Task: estimate the HSE06 result for Lu2O4Sr (space group Pnma).
Answer: calculated minimum direct band gap 5.30 eV

Task: estimate the HSE06 result for CaMnO3 (space group Pnma).
Answer: calculated band gap 2.59 eV
When it is measured, the optical gap is 1.55 eV (at room temperature, from the onset of optical conductivity).

Q: What does r²SCAN give for a dilute V solute in η-Hf3N2 (space group R-3m)?
A: The solution energy of V is 0.72 eV, the vanadium solution energy E_sol at saturation is 0.98 eV and the V impurity relaxation volume Ω_rel is -5.3 Å3.

Task: estimate the r²SCAN result for the (011) surface of HgO3Te (space group P-1).
Answer: E_surf 0.23 J m⁻²

Task: estimate the r²SCAN result for Ba4O3(OH)2 (space group P-3m1).
Answer: average volume per atom 18.4 Å³ per atom

Q: What does r2SCAN+U, scaled to measurement give for ordered Cd0.2Zn0.8Se0.8S0.2 (space group Imm2)?
A: The r²SCAN+U emission energy E_em of Mn²⁺ is 2.26 eV.

Q: What does r²SCAN give for B3O5Rb (space group P212121)?
A: The ΔE_f is -2.58 eV/atom.

Task: estimate the OFR2 result for C40 NbSi2.
Answer: ΔE_f -0.52 eV/atom
When it is measured, the formation enthalpy is -32.1 kcal/mol (298 K).

Q: What does derived from HSE06, and from the study of self-trapping (r2SCAN, with the carrier's self-interaction removed), with any spin-orbit correction give for betaII-Li3O4V?
A: The calculated bandgap with any SOC correction, minus the depth of the hole polaron level is 3.94 eV.

Q: What does r²SCAN give for the (100) surface of Si2Te2Y5 (space group Cmce)?
A: The work function is 3.55 eV.

Task: estimate the r2SCAN+rVV10 result for MnO8Sn2Sr2 (space group C2/m).
Answer: average volume per atom 13.8 Å³ per atom

Task: estimate the HSEsol result for chalcopyrite AlCuTe2.
Answer: calculated band gap 2.23 eV
In experiments on AlCuTe2 (I-42d), the band gap is 2.06 eV.

Task: estimate the r²SCAN result for the O interstitial in θ-Al2Cu (space group I4/mcm).
Answer: O binding energy (one added atom) 3.99 eV, ΔV on adding one O atom 5.9 Å3 and difference in total cell magnetic moment (with minus without one interstitial O atom) 0.00 μ_B

Task: estimate the r2SCAN+U result for Sr4Mg4HgCo3(PO4)8 (space group P1).
Answer: shear elastic modulus 38 GPa and elastic modulus 100 GPa

Q: What does r²SCAN give for the neutral N vacancy in BaBe2N2 (space group I4/mcm) (in the nitrogen-rich limit)?
A: The formation energy E_f is 3.98 eV.

Q: What does r2SCAN+U give for CaV3O8 (space group C2/m)?
A: The compression modulus is 70 GPa.

Q: What does r²SCAN give for Co3Ga16Y4 (space group P4/mmm)?
A: The compression modulus is 97 GPa.

Task: estimate the a learned potential, at 300 K with vibrations, on a structure that the potential relaxed and DFT didn't result for BC2Sc2 (space group I4/mmm).
Answer: mean atomic volume at room temperature from a machine-learned force field with lattice vibrations 11.84 Å³ per atom

Q: What does r²SCAN give for PbAs2O6 (space group P-31m)?
A: The crystal elongation from the Wulff construction is 1, the ECS flatness is 1.37, the surface area fraction of the dominant form on the equilibrium crystal shape is 55 %, the average surface energy of the equilibrium crystal shape is 0.56 J m⁻², the 5 nm particle formation energy is -1.335 eV/atom and the Wulff shape sphericity Ψ is 0.92.

Task: estimate the r2SCAN+U result for Cu7O48RuY24 (space group P1).
Answer: average volume per atom 13.0 Å³ per atom

Task: estimate the PBEsol result for the (10-10) surface of GaHf3N2 (space group P63/mmc).
Answer: E_surf 1.80 J m⁻²

Task: estimate the r2SCAN+rVV10 result for I2Lu2S (space group R-3m).
Answer: ρ 7.61 g/cm^3, energy relative to the most stable decomposition products -23 meV per atom, cohesive energy of the solid 4.72 eV/atom and Fermi-level density of states 0.22 per eV per atom

Task: estimate the r2SCAN+rVV10 result for La2In3Bi3 (space group Pmmm).
Answer: average volume per atom 28.9 Å³ per atom

Task: estimate the r²SCAN result for the neutral Ni vacancy in CaIrNi (space group Imma) (in the nickel-rich limit).
Answer: formation energy E_f 1.34 eV

Q: What does r²SCAN give for ordered Mg0.5Hg0.5SiAs2 (space group I-4)?
A: The ρ is 5.09 g/cm^3, the energy relative to the most stable decomposition products is 17 meV per atom and the cohesive energy of the solid is 3.11 eV/atom.

Task: estimate the vdW-DF-cx result for SbTe2 (space group P-3m1).
Answer: average volume per atom 31.1 Å³ per atom

Q: What does r2SCAN+rVV10 give for MgGa2SnAs4 (space group I-42m)?
A: The magnetic moment is 0.00 μB/atom.

Q: What does r²SCAN give for the (111) surface of ferroelectric orthorhombic HfO2 (remark: may be polar)?
A: The E_surf is 1.65 J m⁻².

Q: What does HSE06, as a correction to r2SCAN+rVV10 give for the (110) surface of La3AlO6 (space group Cmc21)?
A: The HSE06 ionization potential is 5.60 eV and the E_vac − E_C (HSE06) is -0.22 eV.

Q: What does r²SCAN give for SSiTe (space group P21/c)?
A: The average volume per atom is 31.3 Å³ per atom.

Q: What does r²SCAN give for the (001) surface of BeHg3S4 (space group I-42m) (remark: on (001), next to Hg and S)?
A: The dissociative adsorption barrier of gas-phase H2 (r2SCAN) is 1.139 eV, the DFT-r2SCAN energy of side-by-side H2 dissociation products is -0.04 eV and the TS energy for H2 bond scission calculated with the r2SCAN meta-GGA is 1.14 eV.

Task: estimate the r²SCAN result for AlCaHSi (space group P3m1).
Answer: ΔE_f -0.47 eV/atom